DFT-PBEsol run on titanium [P6/mmm] finished: volume = 16.5 Å³/atom; vs experiment: Ti (P63/mmc): volume = 17.66 Å³/atom (diffraction)
DFT (LDA) run on Ag₂GeSiTi₂ [Pmn2₁] finished: density of states within about 0.4 eV of the Fermi level = 0.747 states/eV per atom
DFT-PBE run on Mg6SnZnO8 [C2/m] finished: lattice constant a = 10.78 Å, lattice constant b = 6.231 Å, lattice constant c = 5.402 Å, β of the conventional cell = 109.2 °
r²SCAN+D3(BJ) run on AlSe [C2/m] finished: lattice constant a = 10.13 Å, lattice constant b = 3.751 Å, density = 3.358 g/cm³, mean distance to the nearest neighbour = 2.449 Å, β of the conventional cell = 105.8 °, mean spacing of the layers = 5.515 Å
DFT (r2SCAN) run on α-copper indium selenide (remark: doubtful: it includes the strain energy of another functional's geometry) finished: formation energy = -0.56 eV/atom; vs experiment: formation enthalpy = -200 kJ/mol
EAM (force field) run on CoFeNiPd [Pmmm] finished: bulk modulus = 155 GPa
DFT-PBE run on F₄GeSn [C222₁] finished: longitudinal speed of sound in a polycrystal = 2.034 km/s, transverse speed of sound in a polycrystal = 1.255 km/s, elastic Debye temperature = 153.7 K
MEAM (force field) run on L12 PtFe3 [Pm-3m] finished: volume = 12.6 Å³/atom; vs experiment: volume = 14.49 Å³/atom (diffraction)
PBE+D3(BJ) run on Mo4S3Te5 [Pm], sheet, 2 layers finished: mean distance to the nearest neighbour = 2.560 Å, height between the outermost atoms = 23.98 Å, mean spacing of the layers = 13.44 Å
r²SCAN0 run on V2SiN2S2 [P-6m2], O substituting for N (3-fold site), under -2.4% of biaxial strain in the (0001) plane (on the ordered crystal's own axes), 1 in 8 (remark: doubtful: the step to a band edge, which was taken from another method's bands, may not hold here) finished: calculated gap between filled and empty levels = 0.000 eV
DFT-PBE run on MgZn2O3, (010) film, about 15 Å thick ({110} on the underlying cubic axes), with Cu for the outermost Zn finished: work function = 5.69 eV
DFT (LDA) run on GeO₈SiSn₂ [Immm] finished: mean electron effective mass = 0.25 m_e